DFT results

Ge2SbAlSe5 in P3m1, +1.6% biaxial strain in the (0001) plane; rev-vdW-DF2; atomic volume 24 Å3/atom
anhydrite (CaSO4), (100) plane strained biaxially by +1%, remaining dimensions unchanged; PBEsol; average electron effective mass 0.52 m_0
monoclinic WMoS4 in Pm, (001) plane strained biaxially by +1.2%; PBE+D3(BJ); length of lattice vector a 5.753 Å; b 3.224 Å; c-axis length 11.57 Å; crystallographic density Dx 6.347 g/cm³; mean nearest-neighbour (NN) spacing 2.412 Å; shortest W nearest-neighbour distance 2.388 Å
Mg4CGe in P4/mmm; PBE (remark: without LO-TO splitting); highest optical phonon frequency at Γ 392 cm⁻¹
Ti2Pt2S7Se in Cm, on the lattice of Sn2Pt2S7Se; PBEsol; average electron effective mass 0.50 m_0
ZrSnS4, free-standing 2D crystal; PBE; EA 6.3 eV
MnCdSeTe in P3m1; PET-OMat-S (machine-learned potential); lowest zone-center optical phonon frequency (negative if imaginary) 57.52 cm⁻¹
Sc5InN6 in C2/m; PBEsol; length of lattice vector a 16.48 Å; b 3.188 Å; c-axis length 5.508 Å; crystallographic density Dx 5.151 g/cm³; mean nearest-neighbour (NN) spacing 2.217 Å; conventional unit cell angle β 109.3 deg
tetragonal MgCdTe2 in P-4m2, under uniaxial strain of -0.8% in the [001] direction; HSE06@PBE; computed band gap 2.1 eV
cubic Tl2HgBiF6 in Fm-3m; WC; total DOS at the Fermi energy 0.273 states/eV per atom
tetragonal BaSrMo2O6 in P4/mmm, (110) plane strained biaxially by +1%; PBEsol (remark: doubtful); average DOS within approximately ±0.2 eV of the Fermi level 0.359 states/eV per atom; strain-induced change in total energy 2.522 meV per atom
hexagonal Mn2P in P-62m; PBE; average DOS within approximately ±0.2 eV of the Fermi level 0.875 states/eV per atom; degree of spin polarisation around EF 49.10 %; highest spin magnetic moment among all atomic sites 2.606 μ_B [experiment: ordered moment = 0.02 μB (hexagonal, for Mn, 4.2 K, Mn I site)]
monoclinic Sn2Ge2Se3Te in Pm; GLLB-SC; directionally averaged hole effective mass (harmonic mean) 0.278 m_0
3C-SiC in F-43m; LDA (remark: doubtful: it includes the strain energy of another functional's geometry); E_f -0.3 eV atom⁻¹ [experiment: formation enthalpy = -65.3 kJ/mol (cubic, beta, 298.15 K)]
cubic MoGa in P2_13, keeping the MoSi lattice; r2SCAN; average DOS within approximately ±0.2 eV of the Fermi level 0.613 states/eV per atom
anatase TiO2 in I4_1/amd; PBE; static dielectric constant ε0 59 [experiment: static permittivity = 31 (anatase, average over directions)]
rhombohedral BaHfSiCl in R3m; PET-MAD-S 1.6 (machine-learned potential); single-crystal elastic constant C11 62.67 GPa; single-crystal elastic constant C12 47.24 GPa; single-crystal elastic constant C13 43.32 GPa; single-crystal elastic constant C33 71.82 GPa; single-crystal elastic constant C44 -6.47 GPa
tetragonal ZrO2 in P4_2/nmc; PBEsol (remark: doubtful); directionally averaged hole effective mass (harmonic mean) 1.555 m_0
CoCuInSb in Pmn21, +1.2% biaxial strain in the (001) plane; PBE; length of lattice vector a 4.036 Å; b 5.162 Å; c-axis length 7.046 Å; crystallographic density Dx 8.122 g/cm³; mean nearest-neighbour (NN) spacing 2.566 Å; shortest Sb nearest-neighbour distance 2.585 Å
BiSbSeTe2, free-standing 2D crystal, under an in-plane biaxial strain of +1.5%; PBE0@PBE (remark: doubtful); EA 4.3 eV
δ-HfN; LDA; average DOS within approximately ±0.2 eV of the Fermi level 0.309 states/eV per atom; mean Fermi velocity ⟨vF⟩ 10.82 10⁵ m/s
half-Heusler TiNiSi; GW (G₀W₀@PBE); computed band gap 1.1 eV
cubic AgTe3 in Im-3m, under uniaxial strain of -1.5% in the [111] direction; MACE-MPA-0 (machine-learned potential); atomic volume 29 Å3/atom [experiment: unstrained AgTe3 (R3m): volume = 28.44 Å³/atom (diffraction)]
VW2N3 in R32, R32 order with 42% unlike pairs; LDA; crystallographic density Dx 13.68 g/cm³; mean nearest-neighbour (NN) spacing 2.104 Å; length of lattice vector a 4.843 Å; c-axis length 16.52 Å
orthorhombic Cd2SeS in Pmn2_1; PBE (remark: doubtful); static dielectric constant ε0 12
InGaS2, free-standing 2D crystal, uniaxial strain εyy = +1.5%, y in-plane and ⊥ shortest lattice vector; PBE+D3(BJ) (remark: doubtful); ionisation energy 6.1 eV
cubic MoRu2Al in Fm-3m, keeping the NbRu2Al lattice; PET-MAD-S 1.6 (machine-learned potential); Voigt–Reuss–Hill shear modulus 78.69 GPa; E_Hill 208.9 GPa; single-crystal elastic constant C11 297.9 GPa; single-crystal elastic constant C12 153.8 GPa; single-crystal elastic constant C44 83.44 GPa; Poisson's ratio νH in the Hill approximation 0.328
Bi4S3Te3, free-standing 2D crystal, under an in-plane biaxial strain of +2.4%; HSE06; computed band gap 0.9 eV
cubic LiMgF3 in Pm-3m; r2SCAN (remark: doubtful: it includes the strain energy of another functional's geometry); E_f -3.4 eV atom⁻¹
orthorhombic SiGe in Pmma, P = 1.5 GPa; GW (G₀W₀@PBEsol); computed minimum direct energy gap 1.022 eV
Ag2Se in Pn-3m, at 1 GPa; PW91; computed band gap 1.6 eV [experiment: Ag2Se (P212121) at ambient pressure: band gap = 0.2 eV (polycrystal)]
3C-AlN, (001) plane strained biaxially by -0.8%; MEAM (force field); atomic volume 10 Å3/atom [experiment: unstrained AlN (P63mc): volume = 10.43 Å³/atom (diffraction)]